{"formula": "CaAg2GaS4", "sg": "I-42m", "case": "on the lattice of SrAg2GaS4", "xc": "HSE06 hybrid DFT", "calculated energy gap [eV]": 0.0}
{"formula": "rocksalt MgO", "xc": "GW (G0W0@r²SCAN)", "calculated energy gap [eV]": 7.8, "observed": "band gap = 7.8 eV"}